First-principles data

* KAlTe2 (I4/mcm, tetragonal): HSE06, on the structure from r2SCAN+rVV10 ε∞ (HSE06) 5.70
* Ba2ZnN2 (I4/mmm, tetragonal): HSE06, on the structure from B3LYP ε∞ (HSE06) 5.56
* Tl2SnO3 (Pnma): HSE06, on the structure from r2SCANh ε∞ (HSE06) 6.18
* Sr2HfO4 (P42/ncm, tetragonal): HSE06, on the structure from r2SCAN ε∞ (HSE06) 3.58
* orthorhombic GdScO3: HSE06, on the structure from r2SCAN ε∞ (HSE06) 4.21
* orthorhombic YF3 (Pnma): HSE06, on the structure from r2SCAN ε∞ (HSE06) 2.47 [experimental value: electronic permittivity = 2.453 (along c, 295 K, polarized infrared reflectance)]
* ZnTe (F-43m, cubic): HSE06, on the structure from r2SCAN+rVV10 ε∞ (HSE06) 7.33 [experimental value: electronic permittivity = 7.28]
* Zr3GeO8 (I-42m): HSE06, on the structure from r2SCANh ε∞ (HSE06) 4.49